Calculated properties

Measurements on ScNbO4 (monoclinic wolframite-type, P2/c) find a band gap of 4.8 eV (powder, UV-vis diffuse reflectance). GGA-PBE gives ScNbO4 (P-4m2) a calculated band-gap energy of 1.91 eV.

GGA-PBE predicts that iridium platinum germanide (IrPtGe2) (Pmc2_1, orthorhombic) ((010) plane strained biaxially by -2.4%) has a DOS within ~0.2 eV of EF of 0.160 states/eV per atom, a strain energy Es of 17.39 meV atom⁻¹ and a ⟨σ∥⟩ (tension positive) of -7.175 GPa.

GGA-PBEsol gives magnesium zinc sulfide (MgZn3S4) (P3m1, trigonal) ((0001) plane strained biaxially by +3%) a strain perpendicular to the (0001) plane of -2.036 %.

GGA-PBEsol predicts that scandium copper gallium oxide (ScCu2GaO4) (P-3m1, trigonal) has a calculated band-gap energy of 1.05 eV.

GGA-PBE predicts that calcium lead hafnium oxide (CaPbHf2O6) (P4/mmm, tetragonal) has an arithmetic mean of the Voigt and Reuss shear moduli of 81.55 GPa, an E_Hill of 209.3 GPa, a second-order elastic constant C11 of 327.8 GPa, a second-order elastic constant C12 of 78.21 GPa and a second-order elastic constant C13 of 78.05 GPa.

DFT-LDA gives titanium niobium nitride (TiNbN2) (P4/mmm, tetragonal) ((110) plane strained biaxially by +1.6%) a cell volume per atom of 10.0 Å³/atom.

GGA-PBE gives ScNbN2O (Cmmm, orthorhombic) (-1% axial strain in the [010] direction) a cell length a of 5.530 Å, a unit cell dimension b of 10.53 Å, a c-axis lattice parameter of 5.655 Å, a density ρ of 3.669 g/cm3, a mean nearest-neighbour (NN) spacing of 1.953 Å and a minimum first-shell coordination distance d_min of Sc of 1.868 Å.

WC gives face-centered cubic aluminium a DOS within ~0.2 eV of EF of 0.384 states/eV per atom and a mean carrier speed at the Fermi energy of 14.93 10⁵ m/s.

PET-OMat-S (machine-learned potential) gives the Mo-Ga compound Mo2Ga3 (P4/m, tetragonal) a B0 of 150 GPa.

revTPSS gives Si2GeSn (Pmm2, orthorhombic) (remark: doubtful: so small a gap may close between the k-points) a calculated band-gap energy of 0.06 eV.

rev-vdW-DF2 predicts that NaLiNb2O6 (R3) (+3.6% biaxial strain in the (0001) plane, other dimensions held) (remark: doubtful) has a direction-averaged hole mass mh (harmonic mean) of 2.749 m0.

GGA-PBEsol gives calcium iron hafnium oxide (CaFe2HfO6) (R32, rhombohedral) a cell volume per atom of 10.2 Å³/atom.

GGA-PBEsol predicts that Y2GeSiO7 (Cm) (on the lattice of In2GeSiO7) has a mean nearest-neighbour (NN) spacing of 1.756 Å and a ⟨dNN⟩ (Y site, 6-fold coordination) of 2.205 Å.

Experimentally, PtIn2 (C1 (fluorite or antifluorite type), Fm-3m) at ambient pressure has a = 6.35 Å. Experimentally, PtIn2 (damiaoite, Fm-3m) at ambient pressure has a density of 10.94 g/cm³ (given as specific gravity). GGA-PBEsol gives the Pt-In compound PtIn2 (Fm-3m, cubic) (P = 2 GPa) a cell length a of 6.336 Å, a density ρ of 11.09 g/cm3, a mean nearest-neighbour (NN) spacing of 2.744 Å, a minimum first-shell coordination distance d_min of In of 2.744 Å, a d_max from In to its first coordination shell of 2.744 Å and a volume strain εV of -1.721 %.

Experiment gives Si (phase not stated) a smallest direct gap of 3.4 eV (4.2 K, at Γ point). GW (G0W0 from PBE) predicts that hexagonal diamond Si (P63/mmc) has a calculated direct band gap of 1.607 eV.

r²SCAN+rVV10 gives CdHgPCl (Pmm2, orthorhombic) ((010) plane strained biaxially by -1.2%) (remark: doubtful) a direction-averaged hole mass mh (harmonic mean) of 0.478 m0.